Calculated properties

* Ni3Ga2Sn2 intermetallic (Cm), -1% uniaxial deformation along [100]: MACE-MPA-0 (machine-learned potential) energy relative to the unstrained cell 0.434 meV/atom, uniaxial stress, positive in tension -0.836 GPa
* selenium disulfide (SeS2) (C2): revPBE+D3(BJ) (remark: doubtful) mean electron mass 0.36 electron masses
* ordered Si2.5Ge0.5N4 (Cc): revPBE+D3(BJ) (remark: doubtful) hole mass (harmonic mean over directions) 1.404 m_e
* Sn2CO6 (C222), external pressure of 6 GPa: GGA-PBE lattice constant a 4.644 Å, lattice constant b 9.000 Å, lattice constant c 6.412 Å, density 4.280 g/cm³, mean distance to the nearest neighbour 1.631 Å, shortest distance from C to its first shell of neighbours 1.384 Å
* Sn3SSe5 (P3m1): HSEsol calculated smallest direct gap 1.402 eV [measured: Sn3SSe5 (alloy, P-3m1): optical gap = 1.41 eV (300 K, piezoreflectance)]
* TiFeCoPt intermetallic (P4mm): GGA-PBE net moment 0.8 μB per atom
* aluminum (Al) (Fm-3m): GGA-PBE density 2.718 g/cm³, mean distance to the nearest neighbour 2.857 Å, lattice constant a 4.040 Å, mean distance from the Al site to its 12 nearest neighbours 2.857 Å [measured: density = 2.698 g/cm³ (at STP), a = 4.05 Å (fcc, 298 K, X-ray diffraction)]
* ordered AlSe0.5S0.5, atomically thin sheet, in the unit cell of Ga2SeS: GGA-PBE (remark: doubtful) ionization potential 5.9 eV
* zinc indium scandium oxide Zn3InScO6 (R3m), +3% uniaxial deformation along [11-20]: r²SCAN volume 13 Å³ per atom
* CrFeCl4 (Cm), -1.2% biaxial strain in the (001) plane: LDA net moment 1.3 μB per atom
* AgCaLaTeO6 (F-43m): MACE-MPA-0 (machine-learned potential) energy of formation -1.9 eV per atom
* vanadium molybdenum tantalum carbide VMo2TaC4 (R3m), biaxially strained by -1.5% in the (10-10) plane: revPBE calculated band gap 0.0 eV
* SiGe (P-3m1), +2.4% biaxial strain in the (11-20) plane: BLYP lowest optical phonon at the zone centre (negative if imaginary) 88.09 cm⁻¹
* Mn3PtN (P-4m2): rSCAN (remark: doubtful: it includes the strain energy of another functional's geometry) energy of formation -0.6 eV per atom
* VHfZrNbO8 (I-4), external pressure of 6 GPa: HSEsol calculated band gap 2.5 eV
* rhombohedral perovskite cesium germanium triiodide, biaxially strained by -1% in the (11-20) plane: GGA-PBEsol volume 41 Å³ per atom [measured: unstrained CsGeI3 (R3m): volume = 42.79 Å³/atom (293 K, diffraction)]
* seifertite (silicon dioxide) (Pbcn): GGA-PBEsol (remark: without LO-TO splitting) top optical phonon 903 cm⁻¹ [measured: SiO2 (P42/mnm): highest zone-centre phonon = 966.2 cm⁻¹ (Raman)]
* Fe2Ta4S5Se5 (Cm), spins alternating (001) planes: PBE+D3(BJ) density of states within about 0.4 eV of the Fermi level 0.385 states/eV per atom, largest spin moment on one atom 0.898 μB, energy relative to the ferromagnetic start 7.70 meV per Fe atom
* calcite lutetium borate (R-3c): RPBE+U mean electron mass 0.48 electron masses
* cobalt aluminide (CoAl) (R-3m), biaxially strained by +1% in the (0001) plane: PET-OMat-S (machine-learned potential) energy relative to the unstrained cell 2.124 meV/atom, mean in-plane stress, positive in tension 2.616 GPa
* cesium silver antimony bromide double perovskite (Fm-3m), biaxially strained by -2% in the (001) plane: GGA-PBEsol volume 33 Å³ per atom
* lead tin oxide PbSnO2 (P4/nmm), biaxially strained by +1.6% in the (001) plane: PBE+D3(BJ) calculated band gap 0.9 eV
* sodium magnesium arsenide NaMgAs (P4/nmm), [001] axis strained by +1.5%, remaining dimensions unchanged: GGA-PBE (remark: without LO-TO splitting) top optical phonon 301 cm⁻¹
* B4N3As (P3m1): GGA-PBEsol volume 7 Å³ per atom
* indium monoselenide (InSe), atomically thin sheet, +1.5% in-plane biaxial strain: PBE+D3(BJ)+SOC ionization potential 5.8 eV
* Sn5Ge3Si4 (P3m1), -3% uniaxial deformation along [1-100]: GGA-PBEsol mean transverse strain 0.859 %
* ordered SnS1.75Se0.25 (R3m): LDA (remark: doubtful: it includes the strain energy of another functional's geometry) energy of formation -0.5 eV per atom
* ordered CdIn1.5Ga0.5O4 (R-3m), biaxially strained by -0.8% in the (0001) plane: MACE-MPA-0 (machine-learned potential) volume 14 Å³ per atom
* ordered WSe0.5Te1.5 (P3m1), -2.4% uniaxial deformation along [11-20]: PBE0 calculated smallest direct gap 2.144 eV
* ordered NbMoS0.5Se3.5 (P3m1), +1.6% uniaxial deformation along [1-100]: LDA density of states within about 0.4 eV of the Fermi level 0.384 states/eV per atom
* scandium lead bismuth oxide ScPb2BiO6 (Fm-3m): r²SCAN+rVV10 mean electron mass 0.45 electron masses
* Si4C3Ge (P-43m): r²SCAN+rVV10 (remark: doubtful) density of states within about 0.2 eV of the Fermi level 0.097 states/eV per atom